{"formula": "tetragonal BeCuAgGeSe4", "sg": "I-4", "xc": "r²SCAN", "remark": "without LO-TO splitting", "highest optical phonon frequency at Γ [cm⁻¹]": 476}
{"formula": "hexagonal HfPtAl", "sg": "P63/mmc", "xc": "SevenNet-0 (machine-learned potential)", "remark": "without LO-TO splitting", "highest optical phonon frequency at Γ [cm⁻¹]": 319}
{"formula": "3R-AgInO2", "case": "-1.2% uniaxial strain along [1-100]", "xc": "r²SCAN", "remark": "without LO-TO splitting", "highest optical phonon frequency at Γ [cm⁻¹]": 614, "lab value": "unstrained AgInO2 (3-layer polytype, R-3m): highest zone-centre phonon 614 cm⁻¹ (powder, Raman)"}
{"formula": "monoclinic Ti4CO", "sg": "P2/m", "case": "on the lattice of Zr4CO", "xc": "r²SCAN", "remark": "without LO-TO splitting", "highest optical phonon frequency at Γ [cm⁻¹]": 560}
{"formula": "rhombohedral ordered Mg0.8Zn0.2Se", "sg": "R3m", "xc": "r²SCAN", "remark": "without LO-TO splitting", "highest optical phonon frequency at Γ [cm⁻¹]": 336}
{"formula": "Ge2Sn5Si", "sg": "Cmm2", "case": "+3% biaxial strain in the (001) plane", "xc": "r²SCAN", "remark": "without LO-TO splitting", "highest optical phonon frequency at Γ [cm⁻¹]": 324}
{"formula": "trigonal ordered CdSe0.5Te0.5", "sg": "P3m1", "xc": "GGA-PBEsol", "remark": "without LO-TO splitting", "highest optical phonon frequency at Γ [cm⁻¹]": 187}
{"formula": "monoclinic ordered Mg0.25Zn0.75S", "sg": "C2/m", "case": "on the lattice of MgCd3S4", "xc": "SevenNet-l3i5 (machine-learned potential)", "remark": "without LO-TO splitting", "highest optical phonon frequency at Γ [cm⁻¹]": 281}